Calculated properties

Compound; Symmetry; Case; measured; Theory; Remark; Highest zone-center phonon frequency [cm⁻¹]
LiAsSe₂; R3m, rhombohedral; -; -; PET-OMAD-S (machine-learned potential); without LO-TO splitting; 278
cubic tantalum(IV) carbide; -; -1.5% axial strain in the [111] direction; -; DFT-LDA; without LO-TO splitting; 581
B1 titanium(IV) carbide; -; -0.75% axial strain in the [001] direction; -; PET-MAD-S 1.6 (machine-learned potential); without LO-TO splitting; 490
Ru₅Ga; Cmmm, orthorhombic; -; -; MACE-MPA-0 (machine-learned potential); without LO-TO splitting; 191
Zn₉Li; P4/mmm, tetragonal; -; -; MACE-MPA-0 (machine-learned potential); without LO-TO splitting; 294
FePtNi; I4mm, tetragonal; +2.4% biaxial strain parallel to (110), zero out-of-plane strain; -; PET-OMat-S (machine-learned potential); without LO-TO splitting; 238
MgCoGa; I4mm; -; -; SevenNet-0 (machine-learned potential); "doubtful: it relaxed to a cell whose proportions differ from the given one's by over 8%; without LO-TO splitting"; 276
LaYBi₂; R-3m, rhombohedral; (10-10)-plane biaxial strain: +1%; -; DFT (PBEsol); without LO-TO splitting; 155
ScTiRh; P4/nmm, tetragonal; -; -; DFT (PBEsol); without LO-TO splitting; 309
zincblende cobalt mononitride; -; under 9 GPa; -; MACE-MPA-0 (machine-learned potential); without LO-TO splitting; 310
In₂Ga₂PAs₃; R3m, rhombohedral; under 2 GPa; -; PET-OMAD-S (machine-learned potential); without LO-TO splitting; 327
InGaAlN₃; P3m1, trigonal; -; -; DFT (PBEsol); without LO-TO splitting; 755
tetragonal yttrium dicarbide; -; (001)-plane biaxial strain: -2%; -; HSE06 hybrid DFT; without LO-TO splitting; 1714
Ca₂Zn₂GeSn; P-6m2, hexagonal; -; -; HSE06 hybrid DFT; without LO-TO splitting; 230
In₂BiAs; I-42d, tetragonal; -; -; PET-OMAD-S (machine-learned potential); without LO-TO splitting; 206
YTiF₆; Fm-3m, cubic; -; -; DFT (PBEsol); without LO-TO splitting; 610
Zn₇S₃Te₄; Imm2, orthorhombic; +3% [001]/[100] shear strain; -; DFT (PBEsol); without LO-TO splitting; 322
Zn2SCl2; P-3m1; -; -; PET-OMat-S+D3(BJ) (machine-learned potential); without LO-TO splitting; 275
Ge₃Si; Pmma, orthorhombic; (010)-plane biaxial strain: -1.5%; -; PET-MAD-S 1.6 (machine-learned potential); without LO-TO splitting; 406
Ca₃BN₃; P4/mmm, tetragonal; -; -; r2SCAN meta-GGA; without LO-TO splitting; 1724
In₅Ga₂As₃P₄; R3m, rhombohedral; -; -; r2SCAN meta-GGA; without LO-TO splitting; 360
Nb₃Al₃Si₂C₄; P-3m1, trigonal; -; -; HSE06 hybrid DFT; without LO-TO splitting; 730
SiO₂ (silicon(IV) oxide); P2₁, monoclinic; under 4 GPa; SiO2 (rutile (stishovite), P42/mnm) at ambient pressure: highest zone-centre phonon 967 cm⁻¹ (Raman scattering); DFT (PBEsol); without LO-TO splitting; 1249
AgHfPO5; C2/c; -; -; MACE-MPA-0+D3(BJ) (machine-learned potential); without LO-TO splitting; 1037